First-principles data

We ran DFT-PBEsol on L12 ScAl3 in Pm-3m (on the lattice of ScGa3) (remark: doubtful) and found that its avg. Fermi velocity v_F is 7.325 10⁵ m/s.
We ran AM05 on AlTa2Ti in P4/mmm and found that its density of states within about 0.2 eV of the Fermi energy is 1.083 states/eV per atom and its avg. Fermi velocity v_F is 2.917 10⁵ m/s.
When Ru3LaB2 in P6/mmm is calculated with PET-OMAD-S (machine-learned potential), the average volume per atom is 13 Å³ per atom. Experimentally, it has a volume of 13.63 Å³/atom (diffraction).
When ZnSiN2 in R-3m (uniaxial [1-100] strain of -3%) is calculated with DFT-PBEsol, the Hill shear modulus is 130.9 GPa, the E_Hill is 337.4 GPa, the elastic strain energy is 13.89 meV/atom, the uniaxial stress (tension positive) is -16.11 GPa and the Poisson's ratio (Voigt–Reuss–Hill average) is 0.289.
We ran DFT-PBE on NiHfGe in F-43m and found that its lowest optical phonon frequency at Γ (imaginary shown as negative) is 189.9 1/cm.
When Ti3W in P4/mmm is calculated with PW91, the theoretical band-gap energy is 0.0 eV.
When GaP ((001) plane strained biaxially by -1%) is calculated with DFT (r2SCAN), the average volume per atom is 20 Å³ per atom. Experimentally, unstrained GaP (F-43m) has a volume of 20.24 Å³/atom (diffraction).
When AlGaN2 in P3m1 is calculated with GLLB-SC, the direction-averaged hole mass m_h (harmonic mean) is 0.896 m₀.
When Zn2SSe in P3m1 ((0001) plane strained biaxially by -0.5%) is calculated with PBE+D3(BJ), the theoretical direct gap E_g,dir is 1.548 eV.
When hexagonal CdTe in P63mc is calculated with SCAN, the average volume per atom is 35 Å³ per atom. When CdTe (F-43m) is measured, the volume is 34.01 Å³/atom (diffraction).
When YNiSb in F-43m (+1.2% biaxial strain in the (001) plane) is calculated with WC, the theoretical band-gap energy is 0.2 eV.
When BPS4 in I-4 is calculated with PET-OMAD-S (machine-learned potential), the elastic constant C44 is 35.55 GPa, the Poisson's ratio (Voigt–Reuss–Hill average) is 0.207, the speed of sound (longitudinal, polycrystalline) is 5.785 km s⁻¹, the v_t (polycrystal) is 3.516 km s⁻¹ and the Debye temperature from elastic constants is 436.3 K.
We ran GFN1-xTB (tight binding) on GaInN2 in R-3m ((0001) plane strained biaxially by -2%) and found that its elastic strain energy is 6.620 meV/atom and its average of the two in-plane principal stresses (tension taken as positive) is -4.353 GPa.
When TiSi2C3 in P3m1 is calculated with PET-OMat-S (machine-learned potential), the Hill shear modulus is 84.55 GPa, the E_Hill is 219.9 GPa, the elastic constant C11 is 364.1 GPa, the elastic constant C12 is 101.7 GPa, the elastic constant C13 is 79.83 GPa and the elastic constant C33 is 400.7 GPa.
When Sr3CaS4 in Pm-3m is calculated with PET-OMAD-S (machine-learned potential), the v_t (polycrystal) is 3.112 km s⁻¹ and the Debye temperature from elastic constants is 348.4 K.
We ran DFT-PBEsol on NaSr in Pm-3m and found that its average volume per atom is 44 Å³ per atom.